Computed values

Ca2Cu4SiGe (P-3m1), (10-10) surface, 7.1 Å film
functional: DFT-HSE06
remark: doubtful: it includes the strain energy of another functional's geometry
surface energy per unit area: 1.18 J/m^2

AlGaN2 (P3m1)
functional: DFT-PBEsol
formation energy: -1.07 eV/atom

SnRh6Sb (Fm-3m)
functional: HSE12s
density of states within about 0.4 eV of the Fermi energy: 0.515 states/eV per atom

HfScTe4 (P2/m)
functional: DFT-r2SCAN
remark: doubtful: it includes the strain energy of another functional's geometry
formation energy: -1.05 eV/atom

Sc3Zn9Al2 (C2/m), Nb substituting for Sc (12-fold site), 1 in 6
functional: DFT-r2SCAN
density of states within about 0.4 eV of the Fermi energy: 0.423 states/eV per atom

BiCo2MgO6 (R3), neutral Vac_Bi, 40-site supercell
functional: DFT-r2SCAN
mean outward displacement of first-shell atoms from the defect site: 0.090 angstrom
max. displacement of host atoms: 0.300 angstrom

AuCoS2 (P2/c), neutral S-on-Au antisite, 32-atom cell
functional: DFT-HSE06
calculated largest energy gap near the Fermi level: 1.037 eV
calculated energy of the lowest unoccupied state relative to the highest occupied state: 0.000 eV

VNbB (I4/mmm), neutral N_i, relative to the pure elements, supercell of 30 atoms
functional: DFT-PBEsol
ΔE_f: 0.65 eV

GaIn3As4 (Pmm2), neutral Vac_Ga, 32-site supercell
functional: DFT-HSE06
calculated largest energy gap near the Fermi level: 0.492 eV
calculated energy of the lowest unoccupied state relative to the highest occupied state: 0.000 eV
measured: undoped GaIn3As4 (alloy, F-43m): band gap 0.57 eV (13 K, photoluminescence)

Hf3SrAs4 (P63/mmc), neutral Vac_As (next to 6 Hf), relative to the pure elements, supercell of 48 atoms
functional: DFT-HSE06
remark: doubtful: it includes the strain energy of another functional's geometry
ΔE_f: 3.06 eV

Zn2HgCd2Se5 (R3m), P_Se (next to 3 Cd and 1 Zn), 1 out of 20
functional: DFT-r2SCAN
remark: doubtful: the moment doesn't fit the electron count, so bands are partly filled on this k-mesh
total spin moment m_s of the cell: 0.556 μ_B
largest local magnetic moment (spin contribution): 0.186 μ_B

Zn4Cd3O7 (Cm), Mg_Zn (site 1 of 4), 1 out of 12
functional: DFT-HSE06
calculated largest energy gap near the Fermi level: 1.300 eV
calculated energy of the lowest unoccupied state relative to the highest occupied state: 1.300 eV

SnPt2MgSr (I-4m2), neutral Vac_Pt, relative to the pure elements, supercell of 25 atoms
functional: DFT-HSE06
remark: doubtful: it includes the strain energy of another functional's geometry
ΔE_f: 2.22 eV

TiHf2S4Se2 (C2/m), 2D form, 2L
functional: DFT (LDA)
electron affinity (EA): 5.61 eV

Al2CoRu (Pmm2), neutral C_i, 24-site supercell
functional: DFT-PBEsol
density of states within about 0.4 eV of the Fermi energy: 0.444 states/eV per atom

Al3Ga2IrSc3, (10-10)-oriented film, film thickness ~12 Å, plane indexed on the ordered lattice, Si replacing the outermost Ga atoms
functional: BEEF-vdW
density of states within about 0.2 eV of the Fermi energy: 0.503 states/eV per atom